1. C2ClNO in P-1: MGGAC average electron effective mass 3.05 mₑ
2. trigonal SrCaMgH6 (strontium calcium magnesium hydride) in No. 156: WC average electron effective mass 0.44 mₑ
3. trigonal intermetallic KLi2AcBi2 in No. 164: DFT-r2SCAN average electron effective mass 0.61 mₑ
4. triclinic SnAl2Si3O11 in No. 1: r2SCAN+D3(BJ) average electron effective mass 0.71 mₑ
5. tetragonal BaMoO4 (barium molybdenum oxide) in No. 88, at 16 GPa: TASK (remark: doubtful) average electron effective mass 2.39 mₑ
6. Al3InP4S12Se4 in P1: DFT-r2SCAN average electron effective mass 0.86 mₑ
7. monoclinic Ge8H19AlCl2N2 in No. 4: mBJ average electron effective mass 2.43 mₑ
8. orthorhombic Zn2Be2STe3 in No. 25: DFT (LDA) average electron effective mass 0.18 mₑ
9. hexagonal Kr in No. 194, at 1.5 GPa: MS2 average electron effective mass 0.44 mₑ; vs observed: Kr (solid, Fm-3m) at ambient pressure: electron mass 0.5 m_e (from Wannier series of methyl iodide impurity, impurity absorption spectra)
10. monoclinic CH7P7O4 in No. 7, at 1.5 GPa: DFT (LDA) (remark: doubtful) average electron effective mass 2.43 mₑ
11. rhombohedral Sc2InGaO6 (scandium indium gallium oxide) in No. 146, +0.75% uniaxial strain along [11-20]: mBJ average electron effective mass 0.54 mₑ
12. RbLi2BrCl2 in Immm, +1.6% uniaxial strain along [010]: DFT-PBEsol average electron effective mass 0.39 mₑ
13. As2S2Se in R-3m, +0.75% biaxial strain in the (0001) plane: DFT (LDA) average electron effective mass 0.17 mₑ
14. rhombohedral CdZn5S6 (cadmium zinc sulfide) in No. 146, +4.5% uniaxial strain along [11-20], other dimensions held: DFT-r2SCAN average electron effective mass 0.18 mₑ
15. orthorhombic Pb2CaTe2Se in No. 71: GLLB-SC average electron effective mass 0.23 mₑ
16. rhombohedral CdLiSeH in No. 166, on the lattice of LiZnSeH: DFT-HSE06 average electron effective mass 0.40 mₑ
17. Sn3O4 in P21/c, +0.75% uniaxial strain along [001]: rev-vdW-DF2 average electron effective mass 0.59 mₑ
18. orthorhombic BiNS2F6 in No. 65: rev-vdW-DF2 average electron effective mass 1.69 mₑ
19. rhombohedral MgSc2HfO6 (magnesium scandium hafnium oxide) in No. 148: DFT-PBEsol average electron effective mass 2.50 mₑ
20. tetragonal InSc4N5 (indium scandium nitride) in No. 87, -0.75% biaxial strain in the (001) plane: DFT-r2SCAN average electron effective mass 0.51 mₑ
21. KTlI2 in R-3m, at 6 GPa: vdW-DF-cx (remark: doubtful: it relaxed to a cell whose proportions differ from the given one's by over 8%) average electron effective mass 0.77 mₑ
22. monoclinic S in No. 14, at 8 GPa: rev-vdW-DF2 (remark: doubtful) average electron effective mass 1.15 mₑ
23. C6H4FNO2 in P-1, at 1.5 GPa: r2SCAN+D3(BJ)-ATM average electron effective mass 1.84 mₑ
24. delafossite ScCuO2 in R-3m: TPSS average electron effective mass 0.70 mₑ
25. ZnTe in Pnma, at 1 GPa: DFT-PBEsol average electron effective mass 0.19 mₑ; vs observed: ZnTe (F-43m) at ambient pressure: electron mass 0.13 m_e
26. KTaO3 in Pm-3m, +1% biaxial strain in the (110) plane, other dimensions held: DFT-HSE06 average electron effective mass 0.41 mₑ; vs observed: unstrained KTaO3 (perovskite, Pm-3m): electron mass 0.8 m_e (density-of-states, Seebeck coefficient)
27. monoclinic TiSi2O6 in No. 5, +3.6% uniaxial strain along [010]: rSCAN (remark: doubtful) average electron effective mass 5.12 mₑ
28. monoclinic C5H11NO2 in No. 14, at 2 GPa: rVV10 (remark: doubtful: two programs disagree under rVV10) average electron effective mass 3.33 mₑ
29. C2H2N6O4 in P21/c: r2SCAN+rVV10 (remark: doubtful) average electron effective mass 8.11 mₑ
30. KTlPb2Br6 in R3: AM05 average electron effective mass 0.57 mₑ
31. rhombohedral ZnAl2SnO6 (zinc aluminum tin oxide) in No. 146, R3 order with 77% unlike pairs: DFT-PBEsol average electron effective mass 0.31 mₑ
32. monoclinic Y2Li2SiS6 in No. 9: DFT-PBEsol average electron effective mass 1.24 mₑ